compound  space group  case  theory  remark  result  lab value
HfV2MoO10  Pmn2_1  In on the Hf site, 1-in-4 replacement  DFT-HSE06  -  calculated maximum bandgap in the neighbourhood of the Fermi energy 1.939 eV; calculated E_gap (HOMO-LUMO) 1.620 eV; net spin magnetisation per cell 1 μB; largest on-site spin moment 0.501 μB  -
IrPd2Zn5(100)  I4/mmm  t_film = 9.7 Å  DFT-PBEsol  doubtful  electronic DOS in a window of about ±0.2 eV centered on the Fermi energy 0.393 states/eV per atom  -
SrPtCuGa2  P4/nmm  -  DFT-r2SCAN  -  formation energy per atom -0.65 eV/atom  -
In2BP3  I-4m2  Zn on the In site, 1-in-10 replacement  DFT-r2SCAN  doubtful  substitution energy E_sub -0.01 eV  -
Ga2AlBN4  P-42m  -  vdW-DF-cx  -  calculated maximum bandgap in the neighbourhood of the Fermi energy 2.985 eV; calculated E_gap (HOMO-LUMO) 2.985 eV  -
W3B2(101)  P4/mbm  t_film = 9.7 Å  DFT-r2SCAN  -  E_surf 3.49 J m-2  -
La2PtAl6Si4  R-3m  Ga on the Si site (site 1 of 2), 1-in-16 replacement  PET-OMAD-S (machine-learned potential)  -  substitution energy E_sub 0.13 eV  -
Cs2La2SSe3  P3m1  I on the Se site (site 3 of 3), 1-in-12 replacement  DFT-r2SCAN  -  a 4.444 Å; c-axis lattice parameter 16.71 Å; mean dopant-site bond length (CN = 3) 3.327 Å; ΔV_atom/V_atom 0.745 %  -
TiV2Ir  P4_2/mmc  -  DFT-PBEsol  -  electronic DOS in a window of about ±0.4 eV centered on the Fermi energy 0.841 states/eV per atom  -
NiPt  C2/m  -  HISS  -  electronic DOS in a window of about ±0.4 eV centered on the Fermi energy 0.273 states/eV per atom; spin polarisation near the Fermi level -15.80 %; largest on-site spin moment 1.329 μB  Ni0.5Pt0.5 (alloy, Fm-3m): ordered moment 0.28 μB (for Ni, magnetic diffuse neutron scattering)
RhInBi(110)  F-43m  t_film = 20.5 Å  SG4  -  electronic DOS in a window of about ±0.2 eV centered on the Fermi energy 0.495 states/eV per atom  -
BaNiSi(100)  P4/nmm  t_film = 12.0 Å  DFT-r2SCAN  -  electronic DOS in a window of about ±0.2 eV centered on the Fermi energy 0.756 states/eV per atom  -
Pb7S3Se3Te  P1  neutral Se vacancy (site 2 of 3), 28-atom cell, from the pure elements  r2SCAN+rVV10  doubtful: it includes the strain energy of another functional's geometry  E_form 2.72 eV  -
Sc2Zn(100)  I4/mmm  t_film = 8.1 Å  DFT (LDA)  -  work function 2.76 eV  -
CaNi2P2O8  R-3  Na on the Ca site, 1-in-4 replacement  DFT-r2SCAN  -  calculated maximum bandgap in the neighbourhood of the Fermi energy 2.976 eV; calculated E_gap (HOMO-LUMO) 0.000 eV  -
Ca4FeMn2C5  C2/m  -  DFT-PBEsol  -  magnetization M 0.50 μB per atom  -
BiSF  Pnma  neutral F interstitial, supercell of 24 atoms  DFT (LDA)  -  net spin magnetisation per cell 1 μB; largest on-site spin moment 0.313 μB  -
Ta4NbW3Ir2  Amm2  -  r2SCAN+rVV10+SOC  -  calculated E_g 0.00 eV  -
Ba2Se3  I4_1md  As on the Se site (5-fold site), 1-in-18 replacement  DFT-r2SCAN  -  calculated maximum bandgap in the neighbourhood of the Fermi energy 0.421 eV; calculated E_gap (HOMO-LUMO) 0.421 eV  -
Ti6Ni2N  C2/m  -  PET-OMat-S (machine-learned potential)  -  cell volume per atom 14.1 Å3/atom  -
Pd3AuZn  C2/c  -  DFT-PBEsol  -  formation energy per atom -0.29 eV/atom  -
ordered CdS0.25Se0.75  Amm2  neutral Se on the S site, supercell of 32 atoms  DFT-HSE06  -  calculated maximum bandgap in the neighbourhood of the Fermi energy 1.588 eV; calculated E_gap (HOMO-LUMO) 1.588 eV  -
Y2NbIr3  P63/mmc  Ta substituting for Nb, 1 in 6  DFT-r2SCAN  -  electronic DOS in a window of about ±0.4 eV centered on the Fermi energy 0.633 states/eV per atom  -
HfPd4In3  I4/mmm  -  OFR2  doubtful: the k-mesh, or the interpolation on it, may be too coarse  electronic DOS in a window of about ±0.4 eV centered on the Fermi energy 0.329 states/eV per atom  -